Simulation summary

DFT-r2SCAN run on BaFe2P2O8 (R-3) finished: a = 4.848 Å, cell parameter along the c axis = 23.54 Å [measured: a = 4.869 Å]
DFT-HSE06 run on AgIn5S4Se4 (P-42m), N substitutional on Se, sublattice concentration 1/8 (remark: doubtful: it includes the strain energy of another functional's geometry) finished: ΔE_sub = 3.45 eV
DFT-r2SCAN run on MgAgAs-type TiPtGe, vanadium substitutional on Ge, 12.5% V doping finished: net μ_spin per cell = 1 Bohr magnetons, max. atomic spin moment m_s = 1.503 Bohr magnetons
DFT-r2SCAN run on Na2PbMnBr6 (R3), neutral Na vacancy (site 1 of 2), 30-atom cell, chemical potentials of the pure elements finished: defect formation energy = 3.85 eV
BEEF-vdW run on Sn2InSbTe5 (P21), Cd substitutional on Sb, sublattice concentration 1/4 finished: calculated widest band gap in the vicinity of the Fermi level = 0.679 eV, calculated energy gap between occupied and unoccupied states = 0.000 eV
BLYP run on Cr2Co3Ir3 (Fmmm) (remark: doubtful) finished: calculated VBM–CBM gap = 0.00 eV
r²SCAN+rVV10 run on CrTiVSe4 (P1), neutral Se vacancy (next to 1 Cr, 2 Ti and 1 V), 35-atom cell, from the pure elements (remark: doubtful: it includes the strain energy of another functional's geometry) finished: defect formation energy = 3.57 eV
rev-vdW-DF2 run on TiRh3 (Pm-3m) finished: DOS near E_F (about ±0.4 eV) = 0.874 states/eV per atom
DFT-HSE06 run on Sr2ZnO3 (Pnma), P substitutional on O (site 1 of 3), sublattice concentration 1/24 finished: calculated widest band gap in the vicinity of the Fermi level = 1.854 eV, calculated energy gap between occupied and unoccupied states = 1.274 eV, net μ_spin per cell = 1 Bohr magnetons, max. atomic spin moment m_s = 0.398 Bohr magnetons
rVV10 run on Ga2SeS (P2/m), sheet, 2 layers finished: calculated minimum vertical band gap = 1.273 eV
HSE06+D3 run on Re2STe3 (P-1), freestanding sheet, thickness of 2 layers finished: IP = 5.16 eV
DFT-r2SCAN run on HfTa5C6 (P-3m1), Sc substitutional on Hf, sublattice concentration 1/4 finished: a = 3.174 Å, cell parameter along the c axis = 15.54 Å, average distance from the dopant site to its 6 nearest neighbors = 2.301 Å, volume change per atom = -0.065 %